| formula | space group | method | remark | result | measured |
|---|---|---|---|---|---|
| MoP | P63/mmc | r²SCAN | - | volume 14.5 Å³/atom | MoP (P-6m2): volume = 14.35 Å³/atom (diffraction) |
| α-PbBiVO5 | - | GGA-PBEsol | - | static dielectric constant 24.6 | - |
| YZnNiGe2 | I-4m2 | LDA | doubtful: it includes the strain energy of another functional's geometry | formation energy -0.62 eV/atom | - |
| TiCr2CN2 | P3m1 | AM05 | - | magnetic moment 0.00 μB/atom | - |
| SrSn2Te3 | P-3m1 | r²SCAN | - | calculated smallest direct gap 0.901 eV | - |
| L21 GdCu2In | - | LDA+U | - | volume 17.1 Å³/atom | volume = 18.31 Å³/atom (diffraction) |
| Mo3Ge4Si2 | C222 | PET-MAD-S 1.6 (machine-learned potential) | - | lowest optical phonon at the zone centre (negative if imaginary) 130.7 cm⁻¹ | - |
| Rh3Ni2 | C2/m | HISS | - | calculated band gap 0.00 eV | - |